| Formula | Symmetry | System | Functional | Remark | Calculated smallest direct gap [eV] | measured |
|---|---|---|---|---|---|---|
| tetradymite-type Sb2SeTe2 | R-3m | sheet, 2 layers | rVV10 | - | 0.442 | bulk Sb2SeTe2 (R-3m): band gap 0.34 eV (296 K, optical transmission) |
| magnesium sulfide (MgS2) | R-3m | - | rVV10 | - | 1.121 | - |
| ordered In0.5Ga0.5Se | P3m1 | - | HSE06+D3(BJ) | - | 1.136 | - |
| (11-20)-oriented ordered Cd0.5Hg0.5S0.5Te0.5 surface | R3m | slab thickness = 4.4 Å | DFT (LDA) | - | 1.600 | - |
| (101)-oriented Bi2O2Se surface | I4/mmm | slab thickness = 11.1 Å | HSE06@PBE | - | 2.197 | - |
| 4H diamond (C) | - | (0001) slab, H-capped slab of thickness 8.3 Å | PBEsol+D3(BJ) | doubtful | 4.282 | bulk C (diamond, Fd-3m): smallest direct gap 7.4 eV (single crystal, 300 K, type IIa, optical) |
| Sn2SeS3 | P-3m1 | sheet, 1 layer | PBE0@PBE | - | 2.688 | - |
| indium gallium aluminum nitride (InGaAlN3) | Cm | - | DFT-PBEsol | - | 1.239 | - |
| ScInGa2O6 | P-3m1 | (10-10) surface, 5.7 Å film | DFT-PBE | - | 2.173 | - |
| (110)-oriented Br2Cs2I4Sn surface | Imm2 | slab thickness = 6.9 Å | HSE06@PBE | - | 1.685 | Br2Cs2I4Sn (alloy, Fm-3m): band gap 1.4 eV (film, from diffuse reflectance spectra) |
| BiSbSeTe2 | R3m | nanosheet, 1 ML | GLLB-SC | - | 1.655 | - |
| AsSe3Tl3 | R3m | - | HSE06@PBE | - | 0.718 | band gap 1.3 eV |
| In2Al3P4As | Imm2 | (100) surface, 4.0 Å film | DFT-PBEsol | - | 1.996 | - |
| InAlN2 | I-42d | (110) surface, 8.3 Å film | HSE06@PBE | - | 2.097 | Al0.5In0.5N (alloy, wurtzite, P63mc): optical gap 2.56 eV (film, sputtered on sapphire, degenerate n-type 10^20-10^21 cm-3, Burstein-Moss shifted) |
| Li3N | P6/mmm | - | HSE06@PBE | - | 2.310 | - |
| tin silicide (SnSi2) | C2/m | - | DFT-HSE06 | - | 1.256 | - |
| ordered In0.4Ga0.6P | Imm2 | - | PBE+D3(BJ) | - | 0.919 | In0.4Ga0.6P (alloy, F-43m): optical gap 1.85 eV (continuous film 3-3.5 nm thick on GaP(111), ion-implanted and annealed, light absorption edge extrapolation) |
| (110)-oriented zinc-blende Sn0.5Ge0.5 surface | - | H-capped slab of thickness 10.8 Å | DFT-r2SCAN | - | 0.886 | - |
| indium telluride (InTe) | C2/m | (010) slab, slab thickness = 6.7 Å | DFT-HSE06 | doubtful: the step to a band edge, which was taken from another method's bands, may not hold here | 0.785 | bulk InTe (I4/mcm): band gap 0.22 eV (polycrystal, optical absorption) |
| MgZnSe2 | P3m1 | (11-20) surface, 10.4 Å film | DFT-PBE | - | 2.163 | - |
| wurtzite AlN | P63mc | (11-20) surface, 7.8 Å film | AM05 | - | 2.887 | bulk AlN (wurtzite, P63mc): band gap 6.2 eV (298 K) |
| Cd3SeTe2 | P3m1 | - | DFT-HSE06 | - | 1.294 | - |
| (100)-oriented OsSbSe surface | P21/c | slab thickness = 11.7 Å | DFT-HSE06 | - | 0.697 | - |
| (110)-oriented rock-salt CaSe surface | Fm-3m | slab thickness = 10.4 Å | PBE0@PBE | - | 3.519 | bulk CaSe (Fm-3m): smallest direct gap 4.9 eV |
| (001)-oriented K2NiF4-type Ba2O4Sn surface | - | slab thickness = 6.6 Å | HSE06@PBE | - | 3.841 | - |
| (11-20)-oriented GeSeSn2Te2 surface | P3m1 | slab thickness = 4.3 Å | HSE06@PBE | - | 1.474 | - |
| (110)-oriented chalcopyrite CuInS2 surface | I-42d | slab thickness = 9.9 Å | DFT-HSE06 | - | 1.608 | bulk CuInS2 (I-42d): band gap 1.53 eV (bulk) |
| Lu2Si2O7 | C2/m | - | DFT-HSE06 | - | 6.535 | optical gap 7.15 eV (10 K, exciton peak in synchrotron VUV luminescence excitation) |
| Cd3SSeTe | Imm2 | - | DFT-PBEsol | - | 0.313 | - |
| LiAgF4 | P21/c | (001) surface, 4.0 Å film | HSE06@PBE | - | 3.753 | - |
| (010)-oriented ordered Hf0.5Ti0.5Se2 surface | Pc | slab thickness = 19.4 Å | DFT-PBEsol | - | 0.492 | - |
| delafossite LaCuO2 | R-3m | (10-10) surface, 6.7 Å film | WC | - | 0.417 | - |